Computed values

* Ga2NiS4 (C2/m, no. 12), uniaxial [010] strain of -3%: optB88-vdW+U magnetization M 0.0 μB/atom
* NiSiGe (F-43m), on the lattice of NiAlGe: DFT (PBEsol) magnetization M 0.0 μB/atom
* Rh3Cr (P6_3/mmc, no. 194): DFT-LDA magnetization M 0.1 μB/atom
* Ni5Mn (P-6m2, no. 187): OFR2 magnetization M 0.8 μB/atom
* Co2CdO3 (P3m1, no. 156): AM05+U (remark: not the ground state) magnetization M 1.0 μB/atom
* Sr2YFeO6 (Fm-3m): HSEsol (remark: not the ground state) magnetization M 0.3 μB/atom
* HgFeZr2 (P4/mmm, no. 123): HSE06 hybrid DFT (remark: doubtful: it relaxed to a cell whose proportions differ from the given one's by over 8%) magnetization M 0.2 μB/atom
* Ni4PdCo (P3m1, no. 156), ε = +2.4% along [11-20], all other strain components zero: DFT-LDA magnetization M 0.7 μB/atom
* NiCoPd2Ca2P4 (C222, no. 21): rVV10 magnetization M 0.1 μB/atom
* GaCo2Y3 (P4/mmm, no. 123), (001) biaxial strain, ε = -0.75%: AM05 (remark: doubtful) magnetization M 0.1 μB/atom
* CuAlGaO4 (Imma): DFT (PBEsol) magnetization M 0.1 μB/atom
* Fe2DyO6 (P-31m, no. 162): r2SCAN meta-GGA magnetization M 0.0 μB/atom
* cubic perovskite FeSrO3: HSE06 hybrid DFT magnetization M 0.8 μB/atom [expt.: saturation moment per atom 0.7 μB (in a saturating field, 4 K, pulsed-field magnetization along [111])]
* PtMn2W (P4/mmm, no. 123): DFT (PBEsol) magnetization M 0.5 μB/atom
* CoRuZrSc (F-43m, no. 216), fixed ScZrRuIr cell: DFT-LDA magnetization M 0.0 μB/atom
* AuNi4 (C2/m, no. 12): DFT (PBEsol) (remark: doubtful: it relaxed to a cell whose proportions differ from the given one's by over 8%) magnetization M 0.5 μB/atom